Calculated properties

We ran MS2 on nickel oxide (Fm-3m, No. 225) (remark: not the ground state) and found that its largest single-site spin moment (m_max) is 1.702 μB. As measured, it has an ordered moment of 1.9 μB (rhombohedrally distorted rocksalt, antiferromagnetic, for Ni, 7.7 K, neutron powder diffraction). When LiMnP2O7 (P21) is calculated with PBE+U, the largest single-site spin moment (m_max) is 3.890 μB. When Cu2Bi2Cr2O9 (P21/c) is calculated with PBE+U, the largest single-site spin moment (m_max) is 1.970 μB. We ran r2SCAN meta-GGA on Cr7PbO12 (R-3, No. 148) and found that its largest single-site spin moment (m_max) is 2.970 μB. We ran PBE+U on ZnCrNiO4 (Imma, No. 74) and found that its largest single-site spin moment (m_max) is 2.740 μB. When Li2CuW2O8 (P-1, No. 2) (-3% [100] uniaxial strain) is calculated with revPBE, the largest single-site spin moment (m_max) is 0.573 μB. In the lab, unstrained Li2CuW2O8 (P-1) shows an ordered moment of 0.65 μB (for Cu, 1.5 K, neutron powder diffraction). We ran DFT (PBE) on AlBiFe2O6 (R3, No. 146) and found that its largest single-site spin moment (m_max) is 3.485 μB. We ran DFT (PBE) on Ti5Cr2Cu21 (P-3m1, No. 164) and found that its largest single-site spin moment (m_max) is 3.390 μB. When bismuth ferrite (R3c, No. 161) is calculated with LDA+U (remark: not the ground state), the largest single-site spin moment (m_max) is 4.146 μB. Experimentally, it has an ordered moment of 3.8 μB (for Fe, approximate). When MnNb2O7 (Cm) is calculated with r2SCAN meta-GGA, the largest single-site spin moment (m_max) is 2.900 μB. We ran DFT (PBE) on ZrVFe (Amm2, No. 38) and found that its largest single-site spin moment (m_max) is 1.360 μB. We ran DFT (PBE) on manganese silicon nitride (Pna2_1, No. 33) ([100]–[001] shear strain: +3%) and found that its largest single-site spin moment (m_max) is 3.627 μB, its strain energy E_s is 2.152 meV atom⁻¹ and its shear stress τ is 2.154 GPa.